Simulation summary

- TaRh2 (Cmcm), -3.6% biaxial strain in the (010) plane: r²SCAN density of states within about 0.2 eV of the Fermi level 0.664 states/eV per atom, energy relative to the unstrained cell 49.41 meV/atom, mean in-plane stress, positive in tension -14.87 GPa
- TiSnPtS6 (R3), +2.4% isotropic strain within the (0001) plane: r2SCAN+D3(BJ) (remark: doubtful: the cells may differ in a second way, such as a distortion that only some of them made, so their differences needn't come from the stated change) energy relative to the unstrained cell 11.08 meV/atom
- BaCa2LaIr (P4/mmm): optB88-vdW calculated band gap 0.00 eV
- ordered Mg0.2Cd0.4Zn0.4O (Imm2): WC volume 13.6 Å³/atom
- Mg2CdO3 (P-3m1), at a pressure of 4 GPa: vdW-DF3-opt1 calculated band gap 2.22 eV
- LaBr2I (R-3m): r2SCAN+D3(BJ) calculated band gap 2.43 eV
- CsLiSnBr4Cl2 (C2), -3% biaxial strain in the (001) plane, other dimensions held: PET-MAD-S 1.6 (machine-learned potential) energy relative to the unstrained cell 7.100 meV/atom, mean in-plane stress, positive in tension -1.165 GPa
- Mg2La3ScZr2O2 (Fmmm): GGA-PBEsol (remark: doubtful: the cell and its end members may not have kept one structure) energy of mixing from MgSc2ZrO and MgLa2ZrO in the P4/mmm structure 36.91 meV/atom
- Mg3LaAl8 (P3m1): MACE-MPA-0 (machine-learned potential) (remark: without LO-TO splitting) highest zone-center phonon 338 cm-1
- B33 HfPt (Cmcm): PET-OMAD-S (machine-learned potential) volume 18.3 Å³/atom [lab value: HfPt (Pm-3m): volume = 16.85 Å³/atom (diffraction)]
- Fe3Ni3Sb2As (P-6): HSE06 (remark: not the ground state) magnetic moment 0.88 μB/atom
- V4PtZn (P4/mmm): LDA (remark: doubtful: it includes the strain energy of another functional's geometry) formation energy -0.13 eV/atom
- Na2SrSiO4 (I-42m): r²SCAN formation energy -2.67 eV/atom
- Ti3NbC2N2 (Pmm2): PET-OMat-S (machine-learned potential) lowest optical phonon at the zone centre (negative if imaginary) 34.79 cm⁻¹
- Mn2FeSi (F-43m), fixed Mn2FeGe cell: HSE06 calculated band gap 0.00 eV
- Mg2ZnO3 (Immm), at 2 GPa: DD-RSH-CAM calculated smallest direct gap 6.945 eV
- InHBr (Immm): HSE06 calculated smallest direct gap 2.166 eV
- Na2Al2Se3S (P1): HSE06 density 3.021 g/cm³, mean distance to the nearest neighbour 2.463 Å, lattice constant a 6.132 Å, lattice constant b 6.347 Å, lattice constant c 6.512 Å, mean distance from Se to its 2 nearest neighbours 2.399 Å
- Ti2Pt2GeSi (R3m): r²SCAN hole mass (harmonic mean over directions) 0.671 m_e
- TiRuAl2 (F-43m): PET-OMat-S (machine-learned potential) (remark: without LO-TO splitting) highest zone-center phonon 360 cm-1
- Hf3ZrSe8 (P-3m1), at 4 GPa: r2SCAN+rVV10 (remark: without LO-TO splitting) highest zone-center phonon 280 cm-1
- C40 VSi2 (P6222), +2% biaxial strain in the (11-20) plane: HSE06 (remark: without LO-TO splitting) highest zone-center phonon 420 cm-1
- HfTaB2 (Amm2): rev-vdW-DF2 density of states within about 0.2 eV of the Fermi level 0.311 states/eV per atom, mean Fermi velocity 5.701 10⁵ m/s
- YGe2TaO8 (I-4m2): r²SCAN (remark: without LO-TO splitting) highest zone-center phonon 910 cm-1
- Ir2SnPb3 (Pn-3m), +3% shear strain between [001] and [110]: HSE06 calculated band gap 0.00 eV
- Ti3Ga (Pm-3n): PET-OMAD-S (machine-learned potential) bulk modulus 112 GPa
- Ti2N2O (I4/mmm): MS1 (remark: doubtful) electron effective mass 0.32 m_e
- Li2IrSb (F-43m): HSE06 volume 14.8 Å³/atom
- ordered Mg0.25Cd0.75Se (P-43m): GGA-PBEsol Poisson's ratio (Hill average) 0.364, longitudinal speed of sound in a polycrystal 3.742 km/s, transverse speed of sound in a polycrystal 1.729 km/s, elastic Debye temperature 191.6 K
- In4Pd4BiSb3 (P-43m): r2SCAN-L density of states within about 0.4 eV of the Fermi level 0.422 states/eV per atom
- ordered Cd0.5Hg0.5Se0.5Te0.5 (I212121): GGA-PBEsol shear modulus (Hill average) 14.06 GPa, Young's modulus (Hill average) 38.26 GPa, Poisson's ratio (Hill average) 0.361, longitudinal speed of sound in a polycrystal 3.063 km/s, transverse speed of sound in a polycrystal 1.429 km/s, elastic Debye temperature 151.9 K
- Pt7Ag (Fm-3m): N12 shear modulus (Hill average) 73.08 GPa, Young's modulus (Hill average) 199.1 GPa, elastic constant C11 312.4 GPa, elastic constant C12 205.7 GPa, elastic constant C44 90.18 GPa, Poisson's ratio (Hill average) 0.362